First-principles data

RuCoNiSi6 (space group I4mm), under an applied pressure of 4.5 GPa | DFT (PBEsol) | volume 13.1 Å³/atom
ZnGeO2 (space group Cmc2_1) | vdW-DF-cx | hole mass (harmonic mean over directions) 0.604 m_e
HfZrN2 (space group P4/mmm), under an applied pressure of 3 GPa | rSCAN | density of states within about 0.2 eV of the Fermi level 0.300 states/eV per atom | mean Fermi velocity 10.36 10⁵ m/s
AgGeAs (space group P42/mmc) | DFT-LDA | calculated band gap 0.00 eV
RuIr3Ni2Si3 (space group P3m1), -1% uniaxial deformation along [0001] | PET-OMAD-S (machine-learned potential) | volume 14.0 Å³/atom
LaYAl2O6 (space group P4/mmm) | DFT (PBE) (remark: doubtful) | hole mass (harmonic mean over directions) 0.834 m_e
rock salt zirconium mononitride | DFT (PBE) | volume 12.3 Å³/atom; vs expt.: volume 11.99 Å³/atom (diffraction)
B3P2As (space group I-4m2), -0.5% uniaxial deformation along [100] | DFT (PBEsol) | lowest optical phonon at the zone centre (negative if imaginary) 208.6 cm⁻¹
CuNi2O4 (space group Fd-3m) | DFT (PBEsol) | calculated band gap 0.00 eV
Ta3VO10 (space group Pm), ε_biax = +1.5% in the (001) plane | DFT (PBEsol) | volume 13.6 Å³/atom
zinc blende scandium mononitride | BLYP (remark: without LO-TO splitting) | highest zone-center phonon frequency 471 cm-1; vs expt.: ScN (Fm-3m): highest zone-centre phonon 340.7 cm⁻¹ (film, spectroscopic ellipsometry)
LaScTe3 (space group P3m1), keeping the LaAlTe3 lattice | PBE+D3(BJ) | calculated band gap 0.88 eV